{"compound": "orthorhombic Ge₂SnSiO₈", "space_group": "Pmmm, orthorhombic", "method": "rigid-ion Morse (force field)", "atomic volume [A^3/atom]": 10}
{"compound": "tetragonal MnFePtCo", "space_group": "P4mm, tetragonal", "method": "DFT-PBE", "atomic volume [A^3/atom]": 13}
{"compound": "orthorhombic Sr₂CaF₆", "space_group": "Immm, orthorhombic", "method": "DFT-PBEsol", "atomic volume [A^3/atom]": 15}
{"compound": "orthorhombic CoPt₂Ni", "space_group": "Cmmm, orthorhombic", "system": "(010) plane strained biaxially by +2%", "method": "DFT-PBEsol", "atomic volume [A^3/atom]": 13}
{"compound": "trigonal Zn₃Se₂Te", "space_group": "P-3m1, trigonal", "method": "DFT-PBE", "atomic volume [A^3/atom]": 21}
{"compound": "trigonal Zn₂HgSTe₂", "space_group": "P3m1, trigonal", "method": "DFT-PBEsol", "atomic volume [A^3/atom]": 27}
{"compound": "tetragonal MnSi₂", "space_group": "I4/mcm, tetragonal", "method": "revTPSS", "atomic volume [A^3/atom]": 12}
{"compound": "h-MgO", "space_group": "P6₃/mmc, hexagonal", "method": "TPSS", "atomic volume [A^3/atom]": 11, "observed": "MgO (Fm-3m): volume 9.34 Å³/atom (296 K, diffraction)"}
{"compound": "dhcp Al", "system": "(0001) plane strained biaxially by +3%", "method": "PBE+D3(BJ)", "atomic volume [A^3/atom]": 16, "observed": "unstrained Al (Fm-3m): volume 16.41 Å³/atom (diffraction)"}
{"compound": "rhombohedral PtFe", "space_group": "R-3m, rhombohedral", "method": "MACE-MPA-0 (machine-learned potential)", "remark": "not the ground state", "atomic volume [A^3/atom]": 14, "observed": "PtFe (P4/mmm): volume 13.80 Å³/atom (diffraction)"}
{"compound": "rhombohedral PbZnTe₂", "space_group": "R3m, rhombohedral", "method": "AM05", "atomic volume [A^3/atom]": 37}
{"compound": "monoclinic Li₄ZrCO₆", "space_group": "C2, monoclinic", "method": "DFT-PBEsol", "atomic volume [A^3/atom]": 11}